Simulation summary

Crystal	Space group	Case	Method	Remark	Result	experiment
lonsdaleite (C)	P63/mmc	under biaxial strain of +0.8% in the (0001) plane	DFT-r2SCAN	-	energy relative to the unstrained cell 2.833 meV/atom; mean in-plane stress, positive in tension 10.34 GPa	-
rock-salt HfN	Fm-3m	-	DFT-r2SCAN	-	density of states within about 0.2 eV of the Fermi level 0.294 states/eV per atom	-
ordered Sn0.125Si0.875	Cm	uniaxial [100] strain of +3%	DFT-r2SCAN	-	longest distance from Sn to its first shell of neighbours 2.580 Å; mean transverse strain -0.645 %	-
InBNAs	P-6m2	at 0.5 GPa	r2SCAN+D3(BJ)	-	volume 19.0 Å³ per atom	-
Ca2SbPSe6	Fm-3m	-	DFT-r2SCAN	-	density of states within about 0.2 eV of the Fermi level 0.622 states/eV per atom	-
Pb2ZrSnO6	R3m	-	HSE06@PBE	-	computed band gap 4.45 eV	-
LaCN2Cl	P21/m	+1.5% biaxial strain in the (001) plane	DFT-PBEsol	-	energy relative to the unstrained cell 4.036 meV/atom; mean in-plane stress, positive in tension 2.840 GPa	-
Ga5P2As3	Cm	+1.5% uniaxial strain along [100]	DFT-PBEsol	-	hole mass (harmonic mean over directions) 0.123 m_e; energy relative to the unstrained cell 1.926 meV/atom; uniaxial stress, positive in tension 2.018 GPa	-
ordered CdS0.5Te0.5	R3m	-	DFT-r2SCAN	-	volume 30.2 Å³ per atom	-
MnNF	Pmn21	+2% uniaxial strain along [001], other dimensions held	DFT-PBEsol	-	mean distance to the nearest neighbour 1.849 Å; shortest distance from F to its first shell of neighbours 1.954 Å; longest distance from F to its first shell of neighbours 2.183 Å	-
MnFe4Ni5	P2/m	-	MACE-MPA-0 (machine-learned potential)	-	volume 11.5 Å³ per atom	-
AlB2N3	Cmcm	-	r2SCAN+rVV10	-	volume 9.3 Å³ per atom	-
AsFe2SbO6	R3m	-	DFT-PBE	not the ground state	net moment 0.99 μB per atom	-
RbCd3CoF9	Cc	-	PBE+U	-	lattice constant a 11.80 Å; lattice constant b 6.833 Å; lattice constant c 13.20 Å; β of the conventional cell 90.40 °	-
Sn2Ge3SiN8	C2/m	uniaxially strained by +1.6% along [100], zero transverse strain	HSE06@PBE	-	computed band gap 2.05 eV	-
SnAsBr	P3m1	-	DFT (LDA)	-	volume 26.4 Å³ per atom	-
cubic perovskite LaCoO3	-	-	DFT-r2SCAN	-	volume 11.1 Å³ per atom	volume 11.15 Å³/atom (diffraction)
ZnSnO3	P2/c	-	DFT-PBE	-	shortest distance from Sn to another atom 1.978 Å	-
GaAlSbBi	P3m1	under biaxial strain of +0.75% in the (0001) plane	DFT-PBE	-	strain normal to the (0001) plane -0.296 %	-
ScBiMn2O6	R3	-	PBE+U	-	largest spin moment on one atom 4.470 μB	-
HfVO4	Cmmm	at 8 GPa	DFT-PBE	-	net moment 0.17 μB per atom	-
YPtMg	P-62m	-	DFT (LDA)	-	energy of formation -0.96 eV per atom	-
rhombohedral Sb	R-3m	-	WC	-	volume 29.8 Å³ per atom	volume 29.96 Å³/atom (4 K, diffraction)
Y2HfGeO7	Cm	+0.8% uniaxial strain along [010]	DFT-PBEsol	-	static permittivity 10.1	-
MgF2	Pa-3	at 10 GPa	DFT-PBEsol	-	mean electron mass 0.50 electron masses	-
AgIn	C2/m	-1.5% biaxial strain in the (001) plane	DFT (LDA)	doubtful	energy relative to the unstrained cell 2.835 meV/atom	-
ZrSSe	-	2D sheet	DFT-r2SCAN	-	mean in-plane Young's modulus of the sheet 72.54 N/m	-
ordered Hf0.5Ti0.5Si2	Amm2	uniaxial [001] strain of -1%	DFT-PBEsol	-	computed band gap 0.00 eV	-
ordered Cd0.5Zn0.5Se	R3m	under biaxial strain of -1% in the (0001) plane	Stillinger-Weber (force field)	without LO-TO splitting	top optical phonon 322 cm⁻¹	-
α-NaS	-	-	DFT-r2SCAN	doubtful: it includes the strain energy of another functional's geometry	energy of formation -1.02 eV per atom	formation enthalpy -94.9 kcal/mol for Na2S2 (298 K)
FeBr2	-	2D sheet, keeping the CuBr2 lattice	optB88-vdW	-	work function 5.73 eV	-
SnPtCo2O4	C2/m	under biaxial strain of +1.6% in the (001) plane	DFT-PBEsol	-	lattice constant a 12.66 Å; lattice constant b 2.946 Å; lattice constant c 4.763 Å; density 9.362 g/cm³; mean distance to the nearest neighbour 1.953 Å; shortest distance from Co to its first shell of neighbours 1.872 Å	-